Formula; Symmetry; measured; Functional; Cell volume per atom [Å3/atom]
rhombohedral Ga2InScO6; No. 146; -; MACE-MPA-0 (machine-learned potential); 11
cubic HgCd3Te4; No. 215; -; MACE-MPA-0 (machine-learned potential); 37
monoclinic Na3HF2; No. 12; -; PBE; 13
Nb; Im-3m; volume = 18.56 Å³/atom (diffraction); EAM (force field); 18
ReO3-type MoO3; No. 221; MoO3 (Pnma): volume = 12.68 Å³/atom (293 K, diffraction); PET-OMAD-S (machine-learned potential); 14
tetragonal Pb2TeS; No. 123; -; PBEsol; 30
LaZnSbO; P4/nmm; -; PET-MAD-S 1.6 (machine-learned potential); 21
cubic perovskite TiBaO3; -; volume = 13.14 Å³/atom (298 K, diffraction); PBEsol; 13
cubic PrSr2SbO6; No. 225; -; SevenNet-l3i5 (machine-learned potential); 16
CdI2-type CoO2; -; CoO2 (Cm): volume = 10.12 Å³/atom (diffraction); vdW-DF-cx; 9
monoclinic Sc2O3; No. 12; Sc2O3 (Ia-3): volume = 11.96 Å³/atom (diffraction); MACE-MPA-0 (machine-learned potential); 12
orthorhombic Ni7Pt5Mn4; No. 35; -; PBEsol; 12
monoclinic ZrHf2S2Se4; No. 8; -; PBE+D3(BJ); 23
tetragonal FeLiAs; No. 129; volume = 14.94 Å³/atom (100 K, diffraction); PBE; 15
PrSbTe; P4/nmm; -; PBEsol; 28
cubic CaF2; No. 225; volume = 13.59 Å³/atom (298 K, diffraction); PET-OMat-S (machine-learned potential); 14